Compound; Space group; Functional; Remark; E_f [eV/atom]; experiment
orthorhombic Ba2TiSnO6; Pmm2; PBEsol; -; -2.8; -
L21 CuRh2Sn; -; PBE; -; -0.3; -
hexagonal ScV2N2Br; P-6m2; PBEsol; -; -1.1; -
In3PSb2; P3m1; PBE; doubtful: it includes the strain energy of another functional's geometry; -0.1; -
rhombohedral ordered Hf0.4Zr0.6C; R-3m; MACE-MPA-0 (machine-learned potential); -; -0.9; -
monoclinic Hf2WGeO8; P2; r²SCAN; -; -2.8; -
B32 LiGa; -; PBEsol; -; -0.3; formation enthalpy = -69 kJ/mol (by direct reaction calorimetry)
SrCoNO2; P4/mmm; PBEsol; -; -1.1; -